First-principles data

Calculations on rhombohedral GaInSSe in R3m (-1.5% strain applied along the [11-20] axis) with HSE06@PBE yield a calculated min. direct gap of 1.697 eV. Calculations on ilmenite-type manganese metagermanate (at a pressure of 15 GPa) with SevenNet-l3i5 (machine-learned potential) yield a cell volume per atom of 10 Å3/atom. Experimentally, MnGeO3 (Pbca) at ambient pressure has a volume of 12.07 Å³/atom (diffraction). Calculations on cubic tin(IV) nitride (Sn3N4) in I-43d with LDA (remark: doubtful: it includes the strain energy of another functional's geometry) yield an E_f of 0.1 eV atom⁻¹. With r²SCAN, we obtain for trigonal Al2BGa3N6 in P3m1 an electron effective mass of 0.28 mₑ. Calculations on orthorhombic Pd5Pt3 in Cmm2 with EAM (force field) yield a cell volume per atom of 15 Å3/atom. With r²SCAN, we obtain for hexagonal ordered W0.5Mo0.5Co3 in P-6m2 ((0001) plane strained biaxially by +1%) a calculated VBM–CBM gap of 0.0 eV. With PW91, we obtain for tetragonal FeLaSi in I4_1md a D(E) averaged from about 0.2 eV below to about 0.2 eV above EF of 1.236 states/eV per atom, a spin polarization around the Fermi energy of -42.04 % and a largest atomic spin magnetic moment of 1.681 μ_B. Calculations on monoclinic rhodium silicide (RhSi) in P2_1/c (-3.6% strain applied along the [001] axis) with TPSS yield a calculated VBM–CBM gap of 0.0 eV. Calculations on Ta3Nb3C4N2 in Pm with GGA-PBE yield a shortest Nb–neighbor distance in the first coordination shell of 2.073 Å and a longest Nb–neighbour distance in the first coordination sphere of 2.213 Å. With r²SCAN, we obtain for monoclinic Bi2GeS2Te2 in Cm a cell volume per atom of 32 Å3/atom. With revTPSS, we obtain for orthorhombic GeO8SiW2 in Imm2 a cell volume per atom of 10 Å3/atom. Calculations on tetragonal Br2ClCsPb in P4/mmm ((110) plane strained biaxially by -1%) with PET-MAD-S 1.6 (machine-learned potential) (remark: without LO-TO splitting) yield a highest optical phonon frequency at Γ of 146 cm⁻¹. With GGA-PBEsol, we obtain for orthorhombic CoIrMnNi5 in Pmmm (remark: doubtful) a D(E) averaged from about 0.2 eV below to about 0.2 eV above EF of 1.333 states/eV per atom. Calculations on KMoAsCl2 in P-6m2 with r²SCAN yield a D(E) averaged from about 0.2 eV below to about 0.2 eV above EF of 0.185 states/eV per atom, a spin polarization around the Fermi energy of -7.84 % and a largest atomic spin magnetic moment of 1.631 μ_B. Calculations on tetragonal AsPTe2Th2 in P-4m2 with GGA-PBEsol yield an E_f of -1.2 eV atom⁻¹. With HSE, we obtain for an isolated sheet of Mo2S6W a calculated min. direct gap of 2.083 eV.